Calculations on AsGaInP [#8] (-3% (010) biaxial strain) with WC yield an energy relative to the unstrained cell of 18.82 meV/atom and a mean in-plane stress, positive in tension of -4.160 GPa.

With PET-OMat-S (machine-learned potential), we obtain for iron cobalt boride (FeCoB2) [#119] (under uniaxial strain of +1% in the [100] direction, other dimensions fixed) an energy relative to the unstrained cell of 0.931 meV/atom and a uniaxial stress, positive in tension of 3.792 GPa.

With SevenNet-0 (machine-learned potential), we obtain for intermetallic TaWCo6 [#123] an elastic constant C44 of 98.93 GPa, a Poisson's ratio (Hill average) of 0.369, a longitudinal speed of sound in a polycrystal of 5.302 km/s, a transverse speed of sound in a polycrystal of 2.413 km/s and an elastic Debye temperature of 354.7 K.

With PET-OMAD-S+D3(BJ) (machine-learned potential), we obtain for C5Si4Zr [#160] a formation energy of -0.13 eV per atom.

Calculations on intermetallic Fe2PtNi [#10] with SCAN (remark: doubtful: it includes the strain energy of another functional's geometry) yield a formation energy of -0.21 eV per atom.

Calculations on TiHfCSi [R3m] (at 6 GPa) with LDA yield a density of states within about 0.2 eV of the Fermi level of 0.379 states/eV per atom and a mean Fermi velocity of 4.975 10⁵ m/s.

Calculations on magnesium cadmium copper oxide (Mg3Cd3Cu2O8) [#25] with GGA-PBE yield a density of 6.069 g/cm³, a mean distance to the nearest neighbour of 2.089 Å, a lattice constant a of 3.100 Å, a lattice constant b of 9.180 Å, a lattice constant c of 6.395 Å and a mean distance from the Cu site to its 6 nearest neighbours of 2.242 Å.

Calculations on nickel germanide (Ni2Ge3) [#164] with PET-OMat-S (machine-learned potential) (remark: doubtful: it relaxed to a cell whose proportions differ from the given one's by over 8%; without LO-TO splitting) yield a highest zone-center phonon of 221 cm⁻¹.

With SevenNet-l3i5+D3(BJ) (machine-learned potential), we obtain for La5ScO9 [R3] a shear modulus (Hill average) of 29.09 GPa, a Young's modulus (Hill average) of 78.57 GPa, an elastic constant C11 of 167.6 GPa, an elastic constant C12 of 99.79 GPa, an elastic constant C13 of 53.28 GPa and an elastic constant C33 of 96.48 GPa.

Calculations on NaLiBa2As2 [P-62m] with GGA-PBE yield a hole mass (harmonic mean over directions) of 0.261 m_e.

Experimentally, MgCl2 (R-3m) has a band gap of 9.2 eV. Calculations on magnesium dichloride [#136] with HSE06@PBE yield a calculated band gap of 5.95 eV.

In the lab, AgCl (Fm-3m) shows a band gap of 3.0 eV. With PBE+D3(BJ), we obtain for silver(I) chloride [#186] a calculated band gap of 1.18 eV.

Calculations on TaNiGa2 [I4/mmm] with GGA-PBE yield a density of states within about 0.2 eV of the Fermi level of 1.152 states/eV per atom and a mean Fermi velocity of 2.273 10⁵ m/s.

Calculations on tungsten rhenium selenide (WReSe4) [#187] with PBE+D3(BJ) yield a magnetic moment of 0.06 μB per atom.

With GGA-PBEsol, we obtain for indium gallium phosphide (InGaP2) [#8] (-1% (001) biaxial strain) an energy relative to the unstrained cell of 1.955 meV/atom and a mean in-plane stress, positive in tension of -1.338 GPa.

Calculations on a sheet of ZrCl (-0.8% biaxial strain in its plane) with PET-OMAD-S (machine-learned potential) yield an energy relative to the unstrained cell of 1.124 meV/atom and a mean in-plane stress, positive in tension of -0.896 N/m.

Calculations on wurtzite AlSb [P63mc] with PET-MAD-S 1.6 (machine-learned potential) yield an elastic constant C44 of 21.38 GPa.

With rSCAN, we obtain for GePdPt7Si7 [#6] (remark: doubtful: it includes the strain energy of another functional's geometry) a formation energy of -0.62 eV per atom.

Calculations on L12 Ga3Sc with GGA-PBE (remark: without LO-TO splitting) yield a highest zone-center phonon of 239 cm⁻¹.

Calculations on AsP3 [#8] with rVV10 yield a lattice constant a of 10.87 Å, a lattice constant b of 3.448 Å, a lattice constant c of 4.588 Å, a density of 3.244 g/cm³, a mean distance to the nearest neighbour of 2.294 Å and a β of the conventional cell of 92.24 °.

Calculations on LiInPI [R3m] (at 1 GPa) with PET-OMat-S (machine-learned potential) yield a volume of 25.2 Å³ per atom.

In experiments on unstrained LaAlO3 (R-3c), the band gap is 5.6 eV (single crystal, optical measurement). With GW (G0W0@PBE), we obtain for cubic lanthanum aluminum oxide (+1.6% [111] uniaxial strain) a calculated band gap of 4.70 eV.

Calculations on CuCd [Pm-3m] (+1% biaxial strain in the (001) plane) with LAK (remark: doubtful) yield an energy relative to the unstrained cell of 1.425 meV/atom.

Calculations on cadmium mercury telluride (Cd4HgTe5) [#160] with PET-OMat-S (machine-learned potential) yield a shear modulus (Hill average) of 12.92 GPa, a Young's modulus (Hill average) of 34.37 GPa, an elastic constant C11 of 54.89 GPa, an elastic constant C12 of 25.01 GPa, an elastic constant C13 of 21.36 GPa and an elastic constant C33 of 58.54 GPa.

In the lab, GdRh3B (Pm-3m) shows a volume of 14.64 Å³/atom (diffraction). Calculations on GdRh3B [Pm-3m] with GGA-PBEsol yield a volume of 14.4 Å³ per atom.

With r²SCAN, we obtain for a free-standing 2D crystal of NbSSe (-0.5% equibiaxial in-plane strain) a calculated band gap of 0.00 eV.

In experiments on ZnS (R3m), a = 3.82, c = 46.8 Å (15R, hexagonal axes). In experiments on ZnS (phase not stated), the density is 4.08 g/cm³ (CVD). With r²SCAN, we obtain for 15R-zinc(II) sulfide [#160] a lattice constant a of 3.809 Å, a lattice constant c of 46.74 Å, a density of 4.133 g/cm³, a mean distance to the nearest neighbour of 2.333 Å and a shortest distance from Zn to another atom of 2.333 Å.

Calculations on tantalum niobium oxide (TaNbO4) [#65] (external pressure of 10 GPa) with MACE-MPA-0 (machine-learned potential) yield a volume of 11.7 Å³ per atom.

With LDA, we obtain for titanium vanadium oxide (TiVO4) [#14] (+0.5% (001) biaxial strain) a largest spin moment on one atom of 0.802 μB, an energy relative to the unstrained cell of 0.489 meV/atom and a mean in-plane stress, positive in tension of 2.025 GPa.

Calculations on Al8Te2Se3S3 [P3m1] with PET-MAD-S 1.6+D3(BJ) (machine-learned potential) yield a bulk modulus of 34 GPa.

Calculations on magnesium hafnate [#12] with GGA-PBE yield a calculated smallest direct gap of 3.913 eV.

Experimentally, TiO2 (anatase, I41/amd) at ambient pressure has a hole mass of 0.8 m_e (298 K). Calculations on columbite titania (external pressure of 6 GPa) with r²SCAN yield a hole mass (harmonic mean over directions) of 1.106 m_e.